GFN1-xTB (tight binding) run on trigonal TaSi3C4 (P3m1), +1.6% axial strain in the [0001] direction finished: density of states within about 0.2 eV of the Fermi level = 0.461 states/eV per atom, energy relative to the unstrained cell = 3.081 meV/atom, uniaxial stress, positive in tension = 5.100 GPa
DFT (LDA) run on orthorhombic Ge2Si (Imm2), at 8 GPa (remark: without LO-TO splitting) finished: highest zone-center phonon = 449 cm-1
DFT (PBE) run on SrAg2 (Imma) finished: volume = 26.3 Å³/atom [experimental value: volume 25.57 Å³/atom (diffraction)]
DFT (PBEsol) run on hexagonal InPdAu (P6_3/mmc), lattice fixed to that of AuCoIn finished: density of states within about 0.2 eV of the Fermi level = 0.307 states/eV per atom
DFT (PBE) run on tetragonal InTlTe2, [100]–[001] shear strain: +1.5% finished: electron effective mass = 0.17 m_e
DFT (PBEsol) run on CdS (P63mc), at 12 GPa finished: calculated band gap = 1.33 eV [experimental value: CdS (zincblende, F-43m) at ambient pressure: band gap 2.31 eV]
DFT (PBEsol) run on monoclinic SnSi2O6 (C2/c), biaxially strained by +1% in the (100) plane finished: longest distance from O to its first shell of neighbours = 1.682 Å, strain normal to the (100) plane = -0.659 %
DFT (r2SCAN) run on FePd (R-3m) finished: density of states within about 0.2 eV of the Fermi level = 0.854 states/eV per atom, mean Fermi velocity = 3.973 10⁵ m/s, spin polarisation near the Fermi level = -68.64 %, largest spin moment on one atom = 3.225 μB [experimental value: FePd (CuAu (L1_0) type, ordered, P4/mmm): ordered moment 2.9 μB (for Fe, extrapolated to 0 K, neutron diffraction and magnetization)]